Simulation summary

Formula, Symmetry, Case, Theory, Workfunction [eV], experimental value
Pt2ZnAl2, P-3m1, "(10-10) surface, ending in PtAl over PtAl", r²SCAN, 4.68, -
Zr6C3N2(001) slab, "C2/m, monoclinic", a half layer of N termination above 3 Zr, r²SCAN, 4.17, -
YbPdGa, Pnma, "(101) surface, ending in PdGa over Ga", r²SCAN, 3.98, -
V5Ge(001) slab, "Cmmm, orthorhombic", V2Ge termination above 3 V, r²SCAN, 3.81, -
rock-salt indium(II) selenide(110) slab, "Fm-3m, cubic", InSe termination above InSe, r²SCAN, 4.23, "InSe (R3m): work function 4.5 eV ((001) face, XPS secondary-electron cutoff)"
Sr3In11, Immm, "(100) surface, ending in Sr3In11 over Sr3In11", r²SCAN, 3.71, -
Ag4SnP10(0001) slab, "R3m, rhombohedral", Ag3P termination above 3 P, r²SCAN, 3.97, -
Pd5In3(100) slab, "Pbam, orthorhombic", Pd termination above In, r²SCAN, 4.35, -
Nb4Fe2N(110) slab, "Fd-3m, cubic", Nb3Fe2N termination above Fe, r²SCAN, 3.78, -
LaMgZn2(111) slab, "Fm-3m, cubic", Zn termination above La, r²SCAN, 3.85, -
CaPt5(0001) slab, "P6/mmm, hexagonal", CaPt2 termination above 3 Pt, r²SCAN, 4.63, -
Sc2ZrZnN(101) slab, "P4/mmm, tetragonal", a half layer of ScZr termination above ScZnN, r²SCAN, 2.69, -
Sc3ZrCu4(100) slab, "P4/mmm, tetragonal", Sc3Zr termination above 4 Cu, r²SCAN, 3.55, -
post-perovskite CaPtO3(100) slab, -, CaPtO3 termination above CaPtO3, r²SCAN, 4.79, -
L21 Co2NbAl(111) slab, -, a half layer of Al termination above Co, r²SCAN, 4.55, -
YIr2B2(001) slab, "Fddd, orthorhombic", YB2 termination above 2 Ir, r²SCAN, 3.44, -
ScPtZn(001) slab, "Cmcm, orthorhombic", a half layer of Zn termination above ScPt, r²SCAN, 3.97, -
LaPt2In(10-10) slab, "P6_3/mmc, hexagonal", a half layer of In termination above LaPt2, r²SCAN, 3.68, -
Y3Mg3PdGa2(11-20) slab, "P-62m, hexagonal", a half layer of Mg termination above 2 Mg, r²SCAN, 3.50, -
Ti4CO(100) slab, "I4_1md, tetragonal", Ti termination above Ti2CO, r²SCAN, 3.57, -
LaCuIn(11-21) slab, "P-62m, hexagonal", a half layer of CuIn termination above La, r²SCAN, 3.44, -
TiV2C(001) slab, "Cmcm, orthorhombic", V termination above V, r²SCAN, 3.86, -
ScRe2O6(001) slab, "P2_1/c, monoclinic", O termination above O and Re, r²SCAN, 4.36, -
Ba3BiO6(001) slab, "P2_1/c, monoclinic", O termination above BaBi, r²SCAN, 3.85, -